gallium monoselenide (GaSe) (P-6m2, no. 187), ε_[11-20] = +1.2%, uniaxial by PBE+D3(BJ) -> cell length c 15.80 Å, mass density 5.025 g/cc, avg. NN distance rNN 2.460 Å, smallest first-neighbour distance of selenium 2.476 Å, longest Se bond length in the first coordination shell 2.485 Å, average transverse strain -0.290 %; vs measured: unstrained GaSe (P-6m2): c = 15.95 Å (295 K); unstrained GaSe (hexagonal, P63/mmc): density = 5.03 g/cm³